Simulation summary

PbSiSb2 (space group R3m) | DFT (LDA) | min. optical phonon freq. at Γ (imag. as negative): 29.52 cm^-1
Hg<sub>4</sub>Zn<sub>4</sub>S<sub>3</sub>Te<sub>5</sub> (space group P3m1) | MACE-MPA-0 (machine-learned potential) | average volume per atom: 29.7 A^3/atom
hexagonal lanthanum sesquioxide | PBE+D3(BJ)-ATM | average volume per atom: 16.3 A^3/atom [experiment: La2O3 (Ia-3): volume = 18.62 Å³/atom (diffraction)]
Sc<sub>2</sub>As<sub>2</sub>SeS<sub>3</sub>Te<sub>2</sub>, ultrathin sheet | hybrid DFT (HSE06) (remark: doubtful) | ionization potential: 6.53 eV